Within DFT (PBEsol), GeSiO4 (C2) (at 6 GPa) is found to have an a of 4.531 Å, a b lattice parameter of 8.661 Å, a lattice parameter c of 7.919 Å, a theoretical density of 3.520 g cm⁻³, a ⟨dNN⟩ of 1.641 Å and a minimum first-shell distance around Si of 1.601 Å.
Within r²SCAN+D3(BJ)-ATM, Al₂InSb₃ (P1, triclinic) ([001] axis strained uniaxially by +4.5%) is found to have a me* of 0.16 m₀.
calcite-type chromium orthoborate (AFM, alternating (0001) planes) was studied in PBE+U, where its net magnetization equals 0.00 μB/atom.
Within DFT (PBEsol), NbMnB4 (Pmmm) (-3% uniaxial strain along [010]) is found to have a longest center-to-vertex distance in the Mn coordination polyhedron of 2.325 Å and a strain averaged over the two transverse directions of 0.636 %.
As measured, unstrained ScAlO3 (Pnma) has a volume of 9.30 Å³/atom (293 K, diffraction). Within SevenNet-l3i5 (machine-learned potential), scandium orthoaluminate (ScAlO₃) (Cm, monoclinic) ([001] axis strained uniaxially by -3.6%) is found to have a mean atomic volume of 11.2 Å³ per atom.
SiNb₂N₃ (P3̄m1, trigonal) was studied in DFT (PBE), where its theoretical density equals 7.215 g cm⁻³, its ⟨dNN⟩ equals 2.072 Å, its a equals 2.860 Å, its lattice parameter c equals 16.63 Å and its ⟨d⟩ from the Si site to its 6 NNs equals 1.940 Å.
YBaAs (I4/mmm, tetragonal) ((110) biaxial strain, ε = -2%) was studied in AM05, where its mean atomic volume equals 26.6 Å³ per atom.
Ni3Cu3Sn2 (Pmm2) (+0.5% biaxial strain in the (001) plane) was studied in DFT (PBE), where its longest center-to-vertex distance in the Cu coordination polyhedron equals 2.868 Å.
SnCdO₂ (P4mm, tetragonal) was studied in PBE+D3(BJ), where its mean atomic volume equals 17.1 Å³ per atom.
ordered W₀.₅Mo₀.₅ (Cmmm, orthorhombic) (+2% equibiaxial strain in (010), other strain components zero) was studied in DFT (r2SCAN), where its DOS within ~0.2 eV of EF equals 0.490 states/eV per atom, its avg. Fermi velocity vF equals 7.865 10⁵ m/s, its total energy per atom referenced to zero strain equals 24.85 meV per atom and its average in-plane stress (tensile positive) equals 12.21 GPa.
NiIr₂Fe (P4/mmm, tetragonal) was studied in SevenNet-l3i5 (machine-learned potential) (remark: not the ground state), where its bulk modulus K equals 260 GPa.
AlBiO₃ (P6₃/mmc, hexagonal) (cell parameters taken from LuAlO₃) was studied in HSE06@PBE, where its calculated lowest direct bandgap equals 2.741 eV.